PET-OMAD-S (machine-learned potential) gives AgCu4As3S4 (space group Pm, monoclinic) (external pressure of 2 GPa) a cell volume per atom of 18.1 Å^3/atom.
HSE03 gives LuInSi2O7 (space group C2, monoclinic) a computed direct band gap of 5.155 eV.
DFT-PBEsol predicts that MgCdSSe (space group Pmm2, orthorhombic) has a computed bandgap of 1.58 eV.
MEAM (force field) predicts that FeCoNi2 (space group Pmm2, orthorhombic) (biaxial ε∥ = +2.4%, (010) plane) has an energy relative to the unstrained structure of 11.06 meV atom⁻¹ and an average in-plane stress (tensile positive) of 6.291 GPa.
MACE-MPA-0 (machine-learned potential) gives TiRhAl (space group P3m1) a lowest zone-centre optic mode frequency (negative when imaginary) of 72.05 1/cm.
DFT-PBEsol gives NbMo2CrN4 (space group P2/m, monoclinic) an electronic density of states near the Fermi level (within about 0.2 eV) of 0.537 states/eV per atom and a near-EF spin polarization of -4.74 %.
rigid-ion Morse (force field) predicts that SrCaO2 (space group Pnma) (remark: without LO-TO splitting) has a highest-frequency Γ mode without LO–TO splitting of 637 1/cm.
DFT-PBE predicts that HgSiNAs (space group P3m1) (remark: without LO-TO splitting) has a highest-frequency Γ mode without LO–TO splitting of 877 1/cm.
PET-OMAD-S (machine-learned potential) gives pyrite-type SiAs2 (space group Pa-3) a bulk modulus of 86 GPa.
DFT (LDA) predicts that a sheet of GeSe (+3% biaxial strain in its plane) has an electron affinity of 3.83 eV.
DFT-PBEsol predicts that HfTi3O8 (space group Cmmm, orthorhombic) (lattice parameters set to GeTi3O8 values) has a static dielectric constant κ of 74.5.
DFT-PBE gives Mg2SnSiO6 (space group R3, rhombohedral) a cell volume per atom of 10.3 Å^3/atom.
In experiments on unstrained ZnSnO3 (R-3), the band gap is 3.7 eV (powder, optical absorption). DFT-r2SCAN gives ZnSnO3 (space group C2/m, monoclinic) (uniaxially strained by +3.6% along [010], zero transverse strain) a computed direct band gap of 1.298 eV.
PET-OMat-S+D3(BJ) (machine-learned potential) gives Ga6TeS2Se3 (space group P321, trigonal) (biaxial ε∥ = -3.6%, (0001) plane) an energy relative to the unstrained structure of 24.47 meV atom⁻¹ and an average in-plane stress (tensile positive) of -4.713 GPa.
vdW-DF2 gives RhAg3Sn4 (space group P2/m, monoclinic) an electronic density of states near the Fermi level (within about 0.2 eV) of 0.592 states/eV per atom.
DFT (LDA) predicts that Al3B5N8 (space group Pmm2) (at 0.5 GPa) has a me* of 0.77 m₀.